With SevenNet-0 (machine-learned potential), we obtain for Zr2Sn [P6_3/mmc] an atomic volume of 22.5 Å3/atom. Calculations on Zr2RuPt3Si4 [P-4m2] (P = 15 GPa) with PET-OMat-S (machine-learned potential) yield an atomic volume of 15.1 Å3/atom. With GGA-PBEsol, we obtain for Ba2Zn7In [P-4m2] an atomic volume of 22.0 Å3/atom. With mBEEF, we obtain for Zn3CuO4 [P-43m] an atomic volume of 12.0 Å3/atom. With MS1, we obtain for SrNiSO6 [P312] an atomic volume of 11.6 Å3/atom. Calculations on SrNb6O16 [Amm2] with MACE-MPA-0 (machine-learned potential) yield an atomic volume of 13.5 Å3/atom. Calculations on V5Ge [Cmmm] with r²SCAN yield an atomic volume of 13.4 Å3/atom. Calculations on C4H9NO3 [P2_12_12_1] with MACE-MPA-0+D3(BJ) (machine-learned potential) yield an atomic volume of 8.4 Å3/atom. Experiment gives C4H9NO3 (P212121) a volume of 8.38 Å³/atom (100 K, diffraction).